[GGA-PBEsol] Ir2VTaO8 (Immm, #71), +1% biaxial strain in the (001) plane: volume = 10.8 Å³ per atom
[GGA-PBEsol] ordered Si0.75Ge0.25SSe (P1, #1): electron effective mass = 0.77 electron masses
[r²SCAN] Fe6PbSi (P4/mmm) (remark: doubtful: it relaxed to a cell whose proportions differ from the given one's by over 8%): transverse speed of sound in a polycrystal = 1.980 km/s, elastic Debye temperature = 282.5 K
[PET-OMAD-S (machine-learned potential)] rutile GeO2 (P42/mnm), -2.25% biaxial strain in the (110) plane: volume = 9.1 Å³ per atom; vs measured: unstrained GeO2 (P42/mnm): volume = 9.26 Å³/atom (diffraction)
[GGA-PBEsol] Zn2CaP2 (P-3m1, #164): lattice constant a = 3.986 Å, lattice constant c = 6.733 Å, density = 4.171 g/cm³, mean distance to the nearest neighbour = 2.506 Å, shortest distance from Zn to its first shell of neighbours = 2.408 Å, longest distance from Zn to its first shell of neighbours = 2.503 Å; vs measured: a = 4.038, c = 6.836 Å (CaAl2Si2 type, X-ray diffraction)
[r2SCAN+D3(BJ)] GaNbO4 (gallium niobate) (Cmcm, #63) (remark: without LO-TO splitting): highest zone-center phonon = 918 cm⁻¹
[WC] ordered Cd0.5Hg0.5Se0.5Te0.5 (Pm, #6): volume = 31.7 Å³ per atom
[PBEsol+SOC] CoSnCl2F4 (P-1): magnetic moment = 0.37 μB per atom